Simulation summary

Formula, Space group, System, experiment, Theory, Remark, Result
Hg3S2Se2Zn, #156, -, -, Stillinger-Weber (force field), -, lowest zone-center optical phonon frequency (negative if imaginary) 35.13 cm⁻¹
TaV2N3, R32, -, -, TM, -, N(E) within ~0.2 eV of EF 0.083 states/eV per atom
Hf3S3Se2Te, #156, -, -, MACE-MPA-0 (machine-learned potential), doubtful: it includes the strain energy of another functional's geometry, E_f -1.4 eV atom⁻¹
Hg2Mg3SeTe4, #160, constrained to the Cd3Hg2SeTe4 lattice, -, DFT (PBEsol), -, computed minimum direct band gap 0.331 eV
Co4FeIn5, #123, -, -, SevenNet-l3i5 (machine-learned potential), -, compression modulus 141 GPa
Mo3Ni2Pt, #65, -, -, SevenNet-0 (machine-learned potential), doubtful: it relaxed to a cell whose proportions differ from the given one's by over 8%; without LO-TO splitting, highest Γ-point phonon frequency 230 cm⁻¹
FeIrPt6, #139, "(001)-plane biaxial strain: +2%, cell clamped out of plane", -, r2SCAN meta-GGA, -, magnetic moment per atom 0.6 μB/atom
Cd2HgMgS4, #156, -, -, TM, -, computed minimum direct band gap 0.974 eV
AlB2N3, P63/m, -, -, GW (G₀W₀@r²SCAN), -, computed E_gap 4.5 eV
AgF7In2, #166, uniaxially strained by -1.5% along [0001], -, r2SCAN meta-GGA, -, computed E_gap 1.0 eV
BaSn5, P6/mmm, -, -, r2SCAN meta-GGA, -, lowest zone-center optical phonon frequency (negative if imaginary) 33.47 cm⁻¹
Hf4MoN4V, #8, -, -, MACE-MPA-0 (machine-learned potential), -, lowest zone-center optical phonon frequency (negative if imaginary) 96.21 cm⁻¹
SSe3Zn4, #6, -, -, HSE06 hybrid DFT, -, computed E_gap 2.5 eV
Al2C2TaTi3, #164, -, -, PET-MAD-S 1.6 (machine-learned potential), -, cell volume per atom 14 Å^3/atom
Ca3CoNb2O9, #164, -, -, r2SCAN meta-GGA, -, E_f -2.8 eV atom⁻¹
CaMg, #221, -, -, DFT-LDA, -, compression modulus 29 GPa
Ag6Ge2O7, P21, -2% uniaxial strain along [001], unstrained Ag6Ge2O7 (P21): volume = 14.50 Å³/atom (diffraction), DFT (PBEsol), -, cell volume per atom 14 Å^3/atom
CuMoRuW, #25, -, -, vdW-DF-cx, doubtful: it includes the strain energy of another functional's geometry, E_f 0.2 eV atom⁻¹
NiS2, #186, uniaxially strained by -2.4% along [11-20], -, r²SCAN-L, -, N(E) within ~0.2 eV of EF 0.319 states/eV per atom
Al2RuTi, #216, "(111)-plane biaxial strain: +2.25%, cell clamped out of plane", -, GLLB-SC, -, mh* (harmonic average over directions) 0.616 mₑ
La2NiO6V, #148, -, -, DFT (PBEsol), not the ground state, cell volume per atom 12 Å^3/atom
Fe2Ni3PtRe4, #99, -, -, MACE-MPA-0 (machine-learned potential), -, E_f 0.1 eV atom⁻¹
HfPt2S2Se4, #164, -, -, MS0, -, computed minimum direct band gap 0.834 eV
MgO16P4ZnZr2, #12, -, -, HSE06 hybrid DFT, -, computed minimum direct band gap 5.394 eV
F4RbSb, #5, constrained to the CsSbF4 lattice, -, r2SCAN meta-GGA, -, me* 1.50 mₑ
HfSSe, -, two-dimensional (2D) nanosheet, -, r2SCAN meta-GGA, -, average nearest-neighbor distance ⟨dNN⟩ 2.603 Å; vertical height h between the lowest and highest atoms 3.209 Å; a-axis lattice constant 3.596 Å; average of the 6 shortest interatomic distances from the Hf site 2.625 Å
Hg3Pb2S2Te3, #8, constrained to the Cd2Hg3S2Te3 lattice, -, r2SCAN meta-GGA, -, computed E_gap 0.6 eV
ZrS2, -, sheet, -, DFT (PBEsol), -, E_vac − E_VBM 6.4 eV
In4Ga3P5As2, R3m, -, -, PET-OMat-S (machine-learned potential), without LO-TO splitting, highest Γ-point phonon frequency 232 cm⁻¹
GaNiZr4, #124, pressure: 6 GPa, -, DFT (PBEsol), -, N(E) within ~0.4 eV of EF 1.159 states/eV per atom
A-type Lu2O3, -, -, Lu2O3 (I213): volume = 14.02 Å³/atom (diffraction), OFR2, -, cell volume per atom 13 Å^3/atom
Au2Mo3, #139, constrained to the Nb3Au2 lattice, -, DFT (PBEsol), -, compression modulus 126 GPa